Th3Pd5 (P-62m): theory against experiment

Volume
- calculated, r2SCAN meta-GGA: 21.88 Å³/atom
- calculated, r2SCAN+rVV10: 21.58 Å³/atom
- experiment: 21.57 Å³/atom (diffraction)